{"compound": "MgRh2Ge", "space_group": "Fm-3m, No. 225", "method": "DFT (r2SCAN)", "ΔEf [eV/atom]": -0.64}
{"compound": "O-bridged dimer of Cl-terminated Si (left) and H-terminated Si(O) (right)", "method": "r2SCAN ΔSCF with a full core hole", "O(1s) core-electron binding energy shift [eV]": -0.57, "Si 2p XPS shift of the left-hand atom [eV]": 1.75}
{"compound": "Ga2SnS5", "space_group": "Imm2, No. 44", "method": "r2SCAN+rVV10", "ρ [g/cm^3]": 3.77, "formation energy with respect to competing phases [meV atom⁻¹]": 49, "atomization energy per atom [eV/atom]": 3.77}
{"compound": "Ca2Pd2Cd", "space_group": "Immm", "system": "(112) surface", "method": "DFT (r2SCAN)", "surface energy σ [J/m^2]": 0.81}
{"compound": "Cd3PCl3", "space_group": "P-3m1, No. 164", "method": "r2SCAN+rVV10", "hydrogenic donor ionization energy ED [meV]": 42.37, "effective donor Bohr radius aD [angstrom]": 16.1, "static permittivity εs in the screened Coulomb potential of a point charge": 10.9}
{"compound": "1.7 µm, 1×10¹⁵ cm⁻³ doped In4AsP3 layer", "method": "PBE phonon scattering with HSE06-matched bands in an energy-diffusion equation", "electron drift velocity at breakdown [10⁷ cm/s]": 0.525}
{"compound": "La on 3-plane MgSe on InP(110)", "method": "Our DFT code (LDA)", "n-type Schottky barrier height [eV]": 0.352, "work of separation [J/m^2]": 1.18}
{"compound": "NaTaMoO6", "space_group": "Ima2, No. 46", "system": "ion: Na, by: vacancy", "method": "the learned potential PET-MAD (on structures that it relaxed and DFT didn't)", "Em for Na vacancy migration (ML potential) [eV]": 0.18, "Na vacancy migration barrier for 3D diffusion (machine-learning potential) [eV]": 0.23}
{"compound": "Pb3ZnGe3Si2O14", "space_group": "P321, No. 150", "method": "a hybrid's calculation of manganese's light (HSE06 ΔSCF on r2SCAN+U's structure, scaled to measurement)", "Eem(Mn²⁺) [eV]": 1.51}
{"compound": "YRhP", "space_group": "P213, No. 198", "method": "DFT (r2SCAN)", "average volume per atom [A^3/atom]": 19.0}
{"compound": "Ag3ICl2", "space_group": "Cmcm, No. 63", "method": "DFT (PBEsol)", "average volume per atom [A^3/atom]": 22.7}
{"compound": "EuCuTeF", "space_group": "P4/nmm, No. 129", "method": "DFT (r2SCAN)", "average volume per atom [A^3/atom]": 20.2}
{"compound": "ScIrGa3", "space_group": "Pm-3m", "system": "interstitial H", "method": "DFT (r2SCAN)", "Eb of one added H atom [eV]": -0.53, "relaxation volume of one H interstitial [Å³]": 3.2, "change in total magnetization of the cell upon insertion of one H atom [Bohr magnetons]": 0.00}
{"compound": "LiMg8ScO10", "space_group": "Cmmm, No. 65", "method": "DFT (r2SCAN)", "ΔEf [eV/atom]": -3.01}
{"compound": "corundum-type gallia(01-15)", "method": "DFT (r2SCAN)", "surface energy σ [J/m^2]": 1.56}
{"compound": "C15 LaOs2(111)", "method": "DFT (PBE)", "surface energy σ [J/m^2]": 1.29}
{"compound": "Li2PdCl6(001)", "space_group": "P-1, No. 2", "method": "r2SCAN+rVV10", "semilocal IP [eV]": 8.12, "EA (semi-local DFT) [eV]": 6.58}
{"compound": "Ba2PdAu", "space_group": "P21/m, No. 11", "method": "DFT (r2SCAN)", "ρ [g/cm^3]": 7.44, "formation energy with respect to competing phases [meV atom⁻¹]": 15, "atomization energy per atom [eV/atom]": 3.57}
{"compound": "α-Sr3(PO4)2", "space_group": "R-3m", "method": "an estimate of Eu²⁺'s light (r2SCAN+U ΔSCF and a learned potential's force constants)", "estimated Eu²⁺ Stokes shift [eV]": 0.40, "estimated Eu(II) PL linewidth at T = 300 K [meV]": 248}
{"compound": "EuNi2Sb2", "space_group": "I4/mmm, No. 139", "method": "DFT (r2SCAN)", "ΔEf [eV/atom]": -0.59}
{"compound": "LaThAu", "space_group": "Pnma, No. 62", "method": "r2SCAN+rVV10", "average volume per atom [A^3/atom]": 29.2}
{"compound": "Si, doped with 10^19.65 cm⁻³ Ga and 10^16 cm⁻³ P, grown at 1200 °C with 10^−4 bar of hydrogen, annealed at 600 °C", "method": "HSE (25% exact exchange in Si, 33% in Ge)", "acceptor transition level relative to the VBM [eV]": 0.0513}
{"compound": "AgRe3Se5", "space_group": "P-1, No. 2", "method": "r2SCAN+rVV10", "ΔEf [eV/atom]": -0.34}
{"compound": "GaAs, doped with 10^18.3 cm⁻³ Zn, grown at 550 °C with anion share 0.4 and 10^−1 bar of hydrogen, annealed at 475 °C", "method": "VASP (PBEsol with hybrid band edges)", "log₁₀ of the free-hole density nh in cm⁻³": 18.30, "common logarithm of the compensating charge per cubic centimetre": 12.92, "dopant chemical potential relative to saturation [eV]": -0.270}